First-principles data

Formula  Symmetry  Case  lab value  Functional  Calculated band gap Eg [eV]
ScAlO3 (scandium aluminate)  C2/m, no. 12  (001) surface plane, 11.5 Å slab  -  PBEsol  3.29
TaAs  I41md  (110) surface, 7.3 Å film  -  PW91  0.00
Sc3PO7  R3m, no. 160  -  -  GW (G0W0@PBE)  7.51
Na2Mg2SbAs  Pmma  (110) surface, 4.5 Å film  -  HSE06  1.58
NaCO2  P21/c, no. 14  (001) surface plane, 20.8 Å slab  -  HSE06  0.00
Sr2SnPbO6  Fm-3m  -  -  mBJ  1.48
zinc-blende SnC  F-43m  (110) surface, 7.2 Å film, hydrogen-capped  -  HSE06@PBE  2.86
HfSSe  -  two-dimensional (2D) nanosheet  -  PW91  0.77
Sn2SSe3  Pc, no. 7  two-dimensional (2D) nanosheet, 1 ML  -  HSE06@PBE  1.62
TlInTe5  I-4  -  -  HSE06  0.83
MgCaH4  P21/m, no. 11  (100) surface plane, 11.5 Å slab  -  PBEsol  2.43
Zr2GeSiO8  I-4, no. 82  -  -  B3LYP  6.21
Ti2Cr2AgCuS8  Imm2, no. 44  -  -  PBEsol  0.00
SnSrP  -  thin film exposing the (100) face, film thickness ~9 Å, plane indexed on the ordered lattice  -  PBE+D3(BJ)  0.00
Al2Ga3As4Sb  Imm2, no. 44  (010) surface plane, 8.3 Å slab  -  PBE0  2.13
beta-AlLuB4  -  -  -  vdW-DF-C09  0.00
Bi2SeTe2  -  two-dimensional (2D) nanosheet  -  PBE  0.93
BiAgPI  R3m, no. 160  (11-20) surface plane, 8.1 Å slab  -  HSE06  1.18
TiSi2O6  C2, no. 5  -  -  HSE06  5.87
orthorhombic tridymite (SiO2)  C2221  (110) surface, 13.2 Å film  bulk SiO2 (amorphous, fused silica): band gap = 9.0 eV (298 K)  r²SCAN  2.15
PdCo  P-3m1, no. 164  -  Pd0.5Co0.5 (alloy): band gap = 0 eV (metallic, no gap)  PBE+rVV10L  0.00
Zn3MgO4  Cm, no. 8  (010) surface plane, 8.1 Å slab  Mg0.25Zn0.75O (alloy, wurtzite, P63mc): band gap = 3.8 eV (film, 300 K, optical absorption)  vdW-DF-cx  1.88
GaBi2SbTe6  Cm, no. 8  -  -  TPSS  0.00
TiZr3O8  I-42m, no. 121  -  -  HSE06  5.02
3R-MoSSe  R3m  -  MoSSe (Janus 1H monolayer, P3m1): optical gap = 1.75 eV (monolayer, 77 K, photoluminescence)  SCAN  0.78
Ge2SSe  Pmc21, no. 26  two-dimensional (2D) nanosheet, 1 ML  bulk Ge2SSe (alloy, Pnma): band gap = 1.28 eV (optical absorption)  HSE06@PBE  1.79
NiIrSi2  Pmm2, no. 25  (110) surface plane, 8.9 Å slab  -  LDA  0.00
W4S5Te3  Cm, no. 8  -  -  r2SCAN+D3(BJ)  0.78
Bi2Se2S  P2/m, no. 10  -  -  PBE+D3(BJ)  0.36
BaSrF2I2  P21/m  (010) surface, 4.6 Å film  -  PBE  4.46
Hf2GeSi3  C2  -  -  PBEsol  0.00
Bi4SSe5  Pm, no. 6  -  -  HSE06@PBE  0.68